With PBE, we obtain for BiAs (space group R3m) (on the lattice of BiSb) (remark: without LO-TO splitting) a top zone-centre optical mode of 143 cm⁻¹.
Calculations on WMoS2Te2 (space group No. 187) (-1.6% biaxial strain in the (0001) plane) with r2SCAN+rVV10 (remark: without LO-TO splitting) yield a top zone-centre optical mode of 447 cm⁻¹.
With PBE, we obtain for aluminum orthoniobate (space group No. 65) (+2% uniaxial strain along [001]) (remark: without LO-TO splitting) a top zone-centre optical mode of 803 cm⁻¹.
With r2SCAN, we obtain for TiSi2O6 (space group No. 5) (-1% biaxial strain in the (100) plane) (remark: without LO-TO splitting) a top zone-centre optical mode of 1102 cm⁻¹.
Calculations on VSiC2 (space group No. 186) with r2SCAN (remark: without LO-TO splitting) yield a top zone-centre optical mode of 772 cm⁻¹.
With PBE, we obtain for ceria (ceric oxide) (space group No. 225) (remark: without LO-TO splitting) a top zone-centre optical mode of 419 cm⁻¹. In the lab, it shows a highest zone-centre phonon of 465 cm⁻¹ (fluorite).
Calculations on Sc2InN3 (space group P-3m1) (at 3 GPa) with PBE (remark: without LO-TO splitting) yield a top zone-centre optical mode of 612 cm⁻¹.
Calculations on D022 NbAl3 (space group I4/mmm) with SevenNet-0 (machine-learned potential) (remark: without LO-TO splitting) yield a top zone-centre optical mode of 312 cm⁻¹.
With PET-OMAD-S (machine-learned potential), we obtain for Ag2CuClBr2 (space group No. 156) (remark: without LO-TO splitting) a top zone-centre optical mode of 182 cm⁻¹.
Calculations on Fe3CoPdNi (space group No. 99) with PET-OMat-S (machine-learned potential) (remark: without LO-TO splitting) yield a top zone-centre optical mode of 249 cm⁻¹.
Calculations on anatase hafnium(IV) oxide with PBE (remark: doubtful; without LO-TO splitting) yield a top zone-centre optical mode of 636 cm⁻¹. Experimentally, HfO2 (monoclinic, P21/c) has a highest zone-centre phonon of 774 cm⁻¹ (highest Raman-active mode, Raman spectroscopy).
With PBE, we obtain for D022 titanium trialuminide (-2.4% uniaxial strain along [110], other dimensions held) (remark: without LO-TO splitting) a top zone-centre optical mode of 378 cm⁻¹.